DFT results

Calculations on alpha-CF4 (at a pressure of 2 GPa) with HSE06+D3 yield a lattice parameter along the a axis of 8.120 Å, a b-axis lattice constant of 4.050 Å, a length of lattice vector c of 7.873 Å, a ρ_calc of 2.577 g/cm³, a mean nearest-neighbor separation of 1.324 Å and a d_min(F–first shell) of 1.323 Å. Experiment gives CF4 (C2/c) a = 8.435, b = 4.32, c = 8.48 Å (diffraction, on the paper's own axes).
With DFT (PBEsol), we obtain for Mg2GdAg (space group I4/mmm) a lattice parameter along the a axis of 4.933 Å, a length of lattice vector c of 7.021 Å, a ρ_calc of 6.099 g/cm³ and a mean nearest-neighbor separation of 3.027 Å.
With r2SCAN meta-GGA, we obtain for Au6Zn (space group R-3) (at a pressure of 5 GPa) a lattice parameter along the a axis of 11.89 Å, a length of lattice vector c of 2.858 Å, a ρ_calc of 17.76 g/cm³, a mean nearest-neighbor separation of 2.638 Å and an avg. NN distance at the Zn site (8 neighbors) of 2.693 Å.
Calculations on ZrTi2Pt3Si3 (space group P3m1) with HSE06 hybrid DFT yield a lattice parameter along the a axis of 4.187 Å, a length of lattice vector c of 10.29 Å, a ρ_calc of 9.098 g/cm³, a mean nearest-neighbor separation of 2.527 Å, a d_min(Ti–first shell) of 2.502 Å and a longest Ti bond length in the first coordination shell of 2.560 Å.
Calculations on Sr5Ag (space group P4/mmm) with r2SCAN meta-GGA yield a lattice parameter along the a axis of 4.089 Å, a length of lattice vector c of 16.69 Å, a ρ_calc of 3.248 g/cm³, a mean nearest-neighbor separation of 3.761 Å, a d_min(Sr–first shell) of 3.432 Å and a longest Sr bond length in the first coordination shell of 4.360 Å.
Calculations on CdHgZn2Te4 (space group Cm) (-1% biaxial strain in the (001) plane) with r2SCAN meta-GGA yield a lattice parameter along the a axis of 14.79 Å, a b-axis lattice constant of 4.432 Å, a length of lattice vector c of 7.813 Å, a ρ_calc of 6.272 g/cm³, a mean nearest-neighbor separation of 2.688 Å and a d_min(Cd–first shell) of 2.789 Å.
Calculations on TiMo3SSe7 (space group Cm) (at a pressure of 4 GPa) with r²SCAN+D3(BJ) yield a lattice parameter along the a axis of 25.05 Å, a b-axis lattice constant of 3.276 Å, a length of lattice vector c of 5.710 Å, a ρ_calc of 6.700 g/cm³, a mean nearest-neighbor separation of 2.478 Å and a d_min(Se–first shell) of 2.505 Å.
Calculations on Ni3AgCuGa3 (space group Pmm2) (at a pressure of 12 GPa) with r2SCAN meta-GGA yield a lattice parameter along the a axis of 2.664 Å, a b-axis lattice constant of 7.187 Å, a length of lattice vector c of 5.057 Å, a ρ_calc of 9.547 g/cm³, a mean nearest-neighbor separation of 2.414 Å and a d_min(Cu–first shell) of 2.476 Å.
With r2SCAN meta-GGA, we obtain for BeNa2F4 (space group I-42m) (remark: doubtful) a lattice parameter along the a axis of 5.460 Å, a length of lattice vector c of 5.623 Å and an avg. NN distance at the Na site (12 neighbors) of 2.598 Å.
Calculations on C7H8Cl2O4 (space group C2) with HSE06+D3 yield a lattice parameter along the a axis of 14.17 Å, a b-axis lattice constant of 8.931 Å, a length of lattice vector c of 9.801 Å, a ρ_calc of 1.582 g/cm³, a mean nearest-neighbor separation of 1.217 Å and a cell angle beta (conventional cell) of 129.8 degrees. Experimentally, C7H8Cl2O4 (C2) has a = 14.253, b = 8.979, c = 9.711 Å (single crystal, 100 K, single-crystal X-ray diffraction, on the paper's own axes).
With HSE06+D3, we obtain for C22H14N2 (space group P2_1/c) (at a pressure of 4 GPa) a lattice parameter along the a axis of 8.842 Å, a b-axis lattice constant of 4.962 Å, a length of lattice vector c of 14.52 Å, a ρ_calc of 1.697 g/cm³, a mean nearest-neighbor separation of 1.153 Å and a d_min(C–first shell) of 1.075 Å.
With DFT (PBEsol), we obtain for KPrO2 (space group R-3m) a lattice parameter along the a axis of 3.578 Å, a length of lattice vector c of 18.49 Å, a ρ_calc of 5.152 g/cm³ and a mean nearest-neighbor separation of 2.485 Å. In the lab, KPrO2 (R-3m) shows a = 3.64, c = 18.65 Å (α-NaFeO2 type).
With r²SCAN+D3(BJ), we obtain for Zr2I4BrCl (space group Pm) (at a pressure of 1.5 GPa) a lattice parameter along the a axis of 6.902 Å, a b-axis lattice constant of 6.374 Å, a length of lattice vector c of 6.883 Å, a ρ_calc of 5.034 g/cm³, a mean nearest-neighbor separation of 2.737 Å and a d_min(I–first shell) of 2.863 Å.
Calculations on RuCo3Ni4Ge4 (space group P3m1) with DFT (PBEsol) yield a lattice parameter along the a axis of 4.012 Å, a length of lattice vector c of 10.03 Å, a ρ_calc of 9.540 g/cm³ and a mean nearest-neighbor separation of 2.384 Å.
Calculations on CsCl-type MgO with r2SCAN meta-GGA yield a lattice parameter along the a axis of 2.617 Å, a ρ_calc of 3.735 g/cm³ and a mean nearest-neighbor separation of 2.266 Å. In experiments on MgO (periclase, Fm-3m), the density is 3.6 g/cm³ (specific gravity).
Calculations on Ni2CuSe6 (space group C2/m) (uniaxial [010] strain of +1%) with DFT (PBEsol) (remark: doubtful: the k-mesh, or the interpolation on it, may be too coarse) yield a lattice parameter along the a axis of 11.19 Å, a length of lattice vector c of 7.784 Å, a ρ_calc of 6.942 g/cm³, a mean nearest-neighbor separation of 2.382 Å, a d_min(Cu–first shell) of 2.454 Å and a longest Cu bond length in the first coordination shell of 2.488 Å.